BaSrCaWO6 (I-4) | hybrid DFT (HSE06) | volume 14.3 Å³/atom
Ag2HgGeSe2S2 (Pc) | DFT (r2SCAN) | volume 24.7 Å³/atom
CaSnO3 (Pnma) | r²SCAN+rVV10 | volume 12.3 Å³/atom; vs experiment: volume = 12.42 Å³/atom (diffraction)
Ga2Sr3O6 (No. 148) | r²SCAN+rVV10 | volume 16.1 Å³/atom